SrCu3O4 (Cmmm) by r2SCAN -> a-axis length 5.468 Å, b-axis lattice constant 10.92 Å, c-axis lattice parameter 3.557 Å
CdIn2S2Se2 (C2), Pb_In (site 1 of 2), 1 in 10 by HSE06 -> a-axis length 8.251 Å, b-axis lattice constant 11.45 Å, c-axis lattice parameter 5.871 Å, average nearest-neighbor distance at the 4-coordinate dopant site 2.734 Å, change in cell volume per atom 1.592 %
Th2N2S (P-3m1) by r2SCAN -> a-axis length 4.017 Å, c-axis lattice parameter 6.953 Å [measured: a = 4.008, c = 6.92 Å (X-ray diffraction)]
Co3PdNi4 (Pm), Al substituting for Co (next to 6 Co, 5 Ni and 1 Pd), 1 in 12 by PBEsol -> a-axis length 4.324 Å, b-axis lattice constant 2.520 Å, c-axis lattice parameter 8.140 Å, average nearest-neighbor distance at the 12-coordinate dopant site 2.538 Å, change in cell volume per atom 0.599 %